According to DFT-r2SCAN, Pb7SnSe8 [P-1, triclinic] has a computed largest spacing between adjacent energy levels near the Fermi level of 0.479 eV and a computed energy gap between occupied and unoccupied states of 0.479 eV.
According to DFT-HSE06, Bi substituting for Sr (8-fold site) in Sr2GeO4 [P21/c] (1 in 8) has a computed largest spacing between adjacent energy levels near the Fermi level of 2.804 eV, a computed energy gap between occupied and unoccupied states of 1.631 eV and a total spin moment per cell of 1 μB.
According to MGGAC, Pb substituting for Ga (site 4 of 4) in Ga4BNP4 [R3m] (1 in 12) has a computed largest spacing between adjacent energy levels near the Fermi level of 1.345 eV and a computed energy gap between occupied and unoccupied states of 0.000 eV.
According to DFT (LDA), InGaAl2Sb4 [I-4, tetragonal] has a computed largest spacing between adjacent energy levels near the Fermi level of 0.413 eV and a computed energy gap between occupied and unoccupied states of 0.413 eV.
According to CAM-B3LYP, La2WO6 [P21/c, monoclinic] has a computed largest spacing between adjacent energy levels near the Fermi level of 7.934 eV and a computed energy gap between occupied and unoccupied states of 7.934 eV.
According to DFT-HSE06, Ga substituting for Al in Al2AsSb [I-42d] (3.12% Ga) has a computed largest spacing between adjacent energy levels near the Fermi level of 1.840 eV and a computed energy gap between occupied and unoccupied states of 1.840 eV.
At the HISS level, Al substituting for In in Ba2AuInO4 [P4/mmm] (1 in 4) shows a computed largest spacing between adjacent energy levels near the Fermi level of 3.494 eV and a computed energy gap between occupied and unoccupied states of 3.494 eV.
At the DFT-r2SCAN level, a neutral Pb vacancy in Pb2FeTaO6 [Amm2] (30-atom cell) (remark: not the ground state) shows a computed largest spacing between adjacent energy levels near the Fermi level of 0.294 eV and a computed energy gap between occupied and unoccupied states of 0.294 eV.
At the DFT (LDA) level, a neutral Zn-on-Cd antisite (site 2 of 3) in Cd3Zn4S4Se3 [R3m] (42-atom cell) shows a computed largest spacing between adjacent energy levels near the Fermi level of 0.654 eV and a computed energy gap between occupied and unoccupied states of 0.654 eV.
When undoped ZnTiO3 (R-3) is measured, the band gap is 3.06 eV. According to GLLB-SC, a Cd dopant on a Zn site (Cd_Zn) in ilmenite-type zinc metatitanate (25% Cd) has a computed largest spacing between adjacent energy levels near the Fermi level of 5.310 eV and a computed energy gap between occupied and unoccupied states of 5.310 eV.
According to DFT (LDA), ScInN2 [Pmc21] has a computed largest spacing between adjacent energy levels near the Fermi level of 1.699 eV and a computed energy gap between occupied and unoccupied states of 1.699 eV.
Experiment gives undoped Nb2O5 (phase not stated) a band gap of 3.49 eV (approximate). At the DFT-HSE06 level, Al substituting for Nb in Nb2O5 [P-1] (1 in 8) (remark: doubtful) shows a computed largest spacing between adjacent energy levels near the Fermi level of 1.282 eV.
According to DFT-PBEsol, a neutral Hf-on-Na antisite (site 1 of 2) in Na2GeHfSe4 [P2/m] (32-atom cell) has a computed largest spacing between adjacent energy levels near the Fermi level of 0.684 eV and a computed energy gap between occupied and unoccupied states of 0.000 eV.
Experimentally, ZnSe0.5Te0.5 (alloy, F-43m) has a band gap of 2.12 eV. At the DFT-HSE06 level, Zn2SeTe [P3m1, trigonal] shows a computed largest spacing between adjacent energy levels near the Fermi level of 1.428 eV and a computed energy gap between occupied and unoccupied states of 1.428 eV.
As measured, InTe (I4/mcm) has a band gap of 0.22 eV (polycrystal, optical absorption). According to r2SCAN+D4, indium monotelluride (InTe) [C2/m, monoclinic] has a computed largest spacing between adjacent energy levels near the Fermi level of 1.098 eV and a computed energy gap between occupied and unoccupied states of 1.098 eV.
According to HSE06+D3(BJ), a neutral S vacancy (next to 1 Pt and 2 Sn) in SnPt3S3Se5 [Pm] (24-atom cell) has a computed largest spacing between adjacent energy levels near the Fermi level of 0.885 eV and a computed energy gap between occupied and unoccupied states of 0.885 eV.